{"compound": "B4N3As", "space_group": "P-6m2", "method": "PBE+D3(BJ)", "calculated E_g^dir [eV]": 0.352}
{"compound": "inverse perovskite Sc3AlN", "method": "DFT-PBE", "mean density of states in a window of roughly ±0.2 eV centred on E_F [states/eV per atom]": 0.479, "direction-averaged ω_p [eV]": 2.991, "ρ × λ (directional average) [10⁻¹⁶ Ω m²]": 19.37}
{"compound": "orthorhombic barium chloride", "method": "PBE+D3(BJ)", "a-axis length [angstrom]": 7.831, "unit-cell parameter b [angstrom]": 4.721, "unit-cell edge length c [angstrom]": 9.412, "mass density [g/cm³]": 3.975, "avg. NN distance r_NN [angstrom]": 3.104, "shortest distance between barium and a neighbouring atom [angstrom]": 3.057, "lab value": "a = 7.865, b = 4.731, c = 9.421 Å (quoted from Brackett et al., on the paper's own axes), density = 3.9 g/cm³ (given as relative density)"}
{"compound": "NiAs-type platinum monobismuthide", "method": "optB88-vdW", "average electron speed at the Fermi level [10⁵ m/s]": 8.149, "shear modulus (VRH average) [GPa]": 28.22, "modulus of elasticity (Hill average) [GPa]": 77.29, "elastic stiffness constant C11 [GPa]": 126.8, "elastic stiffness constant C12 [GPa]": 86.02, "elastic stiffness constant C13 [GPa]": 71.82}
{"compound": "magnesium iodide", "space_group": "No. 166", "method": "revPBE+D3", "compression modulus [GPa]": 23}
{"compound": "GeSiO4", "space_group": "No. 65", "system": "uniaxial strain ε = -2% along [001]", "method": "rigid-ion Morse (force field)", "strain energy [meV/atom]": 4.971, "σ (uniaxial, tension positive) [GPa]": -9.143}
{"compound": "Ba3Cd2As4", "space_group": "No. 12", "system": "(100) biaxial strain, ε = +1%", "method": "DFT-PBE", "distance from Ba to its farthest first-shell neighbor [angstrom]": 4.087, "strain perpendicular to the (100) plane [%]": -0.539}
{"compound": "gamma-InSe", "space_group": "R3m", "system": "at 3 GPa", "method": "DFT (LDA)", "calculated E_g^dir [eV]": 0.282, "lab value": "InSe (rhombohedral, R3m) at ambient pressure: smallest direct gap = 1.35 eV"}
{"compound": "WC-type tantalum arsenide", "system": "(0001) biaxial strain, ε = +3%", "method": "optB88-vdW", "remark": "without LO-TO splitting", "maximum zone-center phonon frequency (no LO-TO splitting) [1/cm]": 235, "lab value": "unstrained TaAs (non-centrosymmetric body-centred tetragonal, I41md): highest zone-centre phonon = 260.9 cm⁻¹ (single crystal, 300 K, polarized Raman scattering)"}
{"compound": "VS2", "system": "sheet, +2% biaxial strain in its plane", "method": "DFT (r2SCAN)", "ionization potential (IP) [eV]": 6.3}
{"compound": "ScTaCdAs", "space_group": "No. 59", "system": "using the ScTaZnAs cell parameters", "method": "DFT (r2SCAN)", "mean density of states in a window of roughly ±0.2 eV centred on E_F [states/eV per atom]": 0.483}
{"compound": "PrBi2O4I", "space_group": "No. 123", "system": "uniaxial strain ε = +1% along [100]", "method": "SevenNet-l3i5 (machine-learned potential)", "strain energy [meV/atom]": 0.646, "σ (uniaxial, tension positive) [GPa]": 1.045}
{"compound": "SnSi4C5", "space_group": "P3m1", "system": "+1.5% biaxial strain in the (0001) plane", "method": "DFT-PBEsol", "a-axis length [angstrom]": 3.223, "unit-cell edge length c [angstrom]": 13.01, "mass density [g/cm³]": 4.130, "avg. NN distance r_NN [angstrom]": 1.907, "shortest Si–neighbor distance in the first coordination shell [angstrom]": 1.848, "distance from Si to its farthest first-shell neighbor [angstrom]": 1.957}
{"compound": "rock-salt SrTe", "space_group": "Fm-3m", "method": "PBE0@PBE", "calculated E_g^dir [eV]": 4.025, "lab value": "smallest direct gap = 3.6 eV (optical spectroscopy)"}
{"compound": "NbZrO4", "space_group": "No. 115", "system": "(110) biaxial strain, ε = -0.5%", "method": "DFT-PBE", "mean density of states in a window of roughly ±0.2 eV centred on E_F [states/eV per atom]": 0.648, "strain energy [meV/atom]": 0.628, "average in-plane stress (σ_xx + σ_yy)/2 (tensile > 0) [GPa]": -1.660}
{"compound": "Ce2YLuO6", "space_group": "No. 156", "method": "DFT-PBEsol", "net magnetization [μB/atom]": 0.2}
{"compound": "Li2AgBi", "space_group": "Fm-3m", "method": "PET-OMat-S (machine-learned potential)", "elastic stiffness constant C11 [GPa]": 28.30, "elastic stiffness constant C12 [GPa]": 37.01, "elastic stiffness constant C44 [GPa]": 27.28}
{"compound": "VNb3S4Se4", "space_group": "No. 164", "system": "(0001) biaxial strain, ε = -2%", "method": "PBE+D3(BJ)", "a-axis length [angstrom]": 3.276, "unit-cell edge length c [angstrom]": 23.82, "mass density [g/cm³]": 5.804, "avg. NN distance r_NN [angstrom]": 2.479, "shortest Se–neighbor distance in the first coordination shell [angstrom]": 2.468, "distance from Se to its farthest first-shell neighbor [angstrom]": 2.583}
{"compound": "Li3SeS2", "space_group": "No. 123", "system": "under 20 GPa pressure", "method": "DFT-PBE", "a-axis length [angstrom]": 2.732, "unit-cell edge length c [angstrom]": 9.955, "mass density [g/cm³]": 3.662, "avg. NN distance r_NN [angstrom]": 2.500, "shortest Se–neighbor distance in the first coordination shell [angstrom]": 2.682, "distance from Se to its farthest first-shell neighbor [angstrom]": 2.732}
{"compound": "Mg2GaAl3O8", "space_group": "No. 8", "system": "uniaxial strain ε = +1.5% along [010]", "method": "PBEsol+D3", "average electron effective mass [m0]": 0.34}
{"compound": "tetragonal perovskite barium titanium oxide", "system": "(001) biaxial strain, ε = +1.5%", "method": "GW (G0W0 from PBEsol)", "calculated band gap E_g [eV]": 3.3, "lab value": "unstrained BaTiO3 (tetragonal, P4mm): band gap = 3.2 eV (approximate)"}
{"compound": "PbSnSSe", "space_group": "P4/mmm", "method": "DFT (r2SCAN)", "ΔH_f [eV atom⁻¹]": -0.5}
{"compound": "Au2CuSn3", "space_group": "No. 193", "system": "(0001) biaxial strain, ε = +3%", "method": "DFT-PBE", "calculated band gap E_g [eV]": 0.0}
{"compound": "Ti5Ge3", "space_group": "No. 193", "system": "uniaxial strain ε = -3% along [1-100]", "method": "PET-OMAD-S (machine-learned potential)", "strain energy [meV/atom]": 8.314, "σ (uniaxial, tension positive) [GPa]": -5.735}